{"compound": "ordered Cs0.8K0.2H", "space_group": "#166", "method": "DFT (LDA)", "remark": "without LO-TO splitting", "maximum zone-center phonon frequency (no LO-TO splitting) [1/cm]": 689}
{"compound": "Ag8SF6", "space_group": "#148", "system": "(10-10) in-plane biaxial strain of +1.5%, no out-of-plane cell relaxation", "method": "DFT-PBEsol", "frequency of the lowest Γ-point optical mode (negative values denote imaginary frequencies) [1/cm]": 33.21}
{"compound": "monoclinic wolframite-type CuWO4", "space_group": "P2/c", "system": "+3% biaxial strain in the (010) plane", "experiment": "unstrained CuWO4 (P-1): highest zone-centre phonon = 906 cm⁻¹ (single crystal, Raman scattering)", "method": "DFT-r2SCAN", "remark": "not the ground state; without LO-TO splitting", "maximum zone-center phonon frequency (no LO-TO splitting) [1/cm]": 914}
{"compound": "NbAu2", "space_group": "Cmcm", "method": "rSCAN", "DOS within ~0.2 eV of E_F [states/eV per atom]": 0.480}
{"compound": "fcc Cu", "experiment": "volume = 11.81 Å³/atom (diffraction)", "method": "SCAN", "cell volume per atom [Å^3/atom]": 11}
{"compound": "In2Ga2AlAs4P", "space_group": "Cm", "method": "DFT-PBEsol", "cell volume per atom [Å^3/atom]": 24}
{"compound": "TaLiSe2", "space_group": "#187", "method": "TASK", "hole effective mass m_h* harmonically averaged over directions [m₀]": 0.759}
{"compound": "Mn2BaSb2", "space_group": "#69", "method": "PET-OMat-S (machine-learned potential)", "cell volume per atom [Å^3/atom]": 27}